Calculated properties

MACE-MPA-0 (machine-learned potential) predicts that CoNi2Ga [P4/mmm] (-2% uniaxial strain along [001]) has a volume per atom of 11.5 Å^3/atom.
PET-OMAD-S (machine-learned potential) predicts that LiO8 [#8] (at 1.5 GPa) has a volume per atom of 10.2 Å^3/atom.
DFT (LDA) predicts that AlAs3B2 [#119] has a volume per atom of 16.0 Å^3/atom.
DFT (r2SCAN) gives ordered CuAlSe1.5Te0.5 [#5] a volume per atom of 23.0 Å^3/atom.
N12 gives ordered Cd0.6Zn0.4S0.2Te0.8 [#160] a volume per atom of 30.0 Å^3/atom.
hybrid DFT (HSE06) predicts that ReTi2V9 [#65] (+3% biaxial strain in the (010) plane) has a volume per atom of 14.0 Å^3/atom.
hybrid DFT (HSE06) gives Lu2O6W [#121] a volume per atom of 13.7 Å^3/atom. As measured, Lu2O6W (P2/c) has a volume of 11.96 Å³/atom (300 K, diffraction).
AM05 gives RhSn2 [#140] (+2% biaxial strain in the (001) plane) a volume per atom of 19.8 Å^3/atom. In experiments on unstrained RhSn2 (I4/mcm), the volume is 19.25 Å³/atom (diffraction).
DFT-PBEsol predicts that BaPdZn2Si [I4mm] has a volume per atom of 20.0 Å^3/atom.
DFT (r2SCAN) gives LaMg2O6Ta [#148] a volume per atom of 12.9 Å^3/atom.
PET-OMat-S (machine-learned potential) gives AlGaN5Y3 [#107] a volume per atom of 13.2 Å^3/atom.
HSEsol gives AuPd4 [#71] (+1% biaxial strain in the (010) plane) a volume per atom of 15.0 Å^3/atom.